formula & space group & theory & volume [Å³/atom] & lab value \\
\hline
inverse perovskite La$_3$SnN & - & r²SCAN & 26.7 & - \\
OsBi$_2$ & I4/mcm & r²SCAN & 23.0 & - \\
KTlO$_2$ & R$\bar{3}$m & HSE & 15.6 & - \\
Au$_2$HfAl & Fm$\bar{3}$m & GGA-PBEsol & 17.5 & - \\
Cs$_2$LiScI$_6$ & Fm$\bar{3}$m & r2SCAN+rVV10 & 39.5 & - \\
Ni3Sn-type MoRh$_3$ & - & r²SCAN & 14.0 & volume = 14.02 Å³/atom (diffraction) \\
KCaP & P4/nmm & r²SCAN & 31.3 & - \\
LiGeB & F$\bar{4}$3m & r²SCAN & 11.3 & - \\
SmPt₂Si₂ & P4/nmm & r²SCAN & 17.5 & - \\
A15 Nb$_3$In & - & r²SCAN & 18.7 & volume = 18.64 Å³/atom (diffraction) \\
NaTlO$_2$ & R$\bar{3}$m & r²SCAN & 13.4 & - \\
Sr2YBiO6 & Fm-3m & r²SCAN & 15.3 & - \\
Ni2ZrAl & Fm-3m & r²SCAN & 14.1 & - \\
chalcopyrite BeSnAs$_2$ & - & HSE & 22.1 & - \\
CeHg$_2$Cd & Fm$\bar{3}$m & r²SCAN & 24.7 & - \\
CsAg$_2$TaSe$_4$ & Ama2 & r2SCAN+rVV10 & 30.6 & - \\